formula & space group & expt. & method & calculated smallest direct gap [eV] \\
\hline
orthorhombic InYBa$_{2}$Te$_{5}$ & Cmc2$_{1}$, no. 36 & band gap = 1.36 eV (powder, diffuse reflectance) & HSE06@PBE & 1.349 \\